First-principles data

| compound | space group | case | theory | result | experiment |
|---|---|---|---|---|---|
| tetragonal Co4Pt5In | P4/mmm | - | LDA | lowest optical phonon at the zone centre (negative if imaginary) 39.67 cm⁻¹ | - |
| orthorhombic TaSn2 | Fddd | - | r2SCAN | lattice constant a 5.680 Å; lattice constant b 9.809 Å; lattice constant c 19.26 Å; density 10.36 g/cm³; mean distance to the nearest neighbour 2.882 Å; shortest distance from Sn to another atom 2.869 Å | a = 5.628, b = 9.801, c = 19.177 Å (diffraction, on the paper's own axes) |
| CdZn2O3 | P3m1 | +2.25% biaxial strain in the (10-10) plane | revPBE0 | theoretical band gap 1.8 eV | - |
| C4H10F4GeS2 | P21/c | at 4.5 GPa | HISS | theoretical band gap 6.6 eV | - |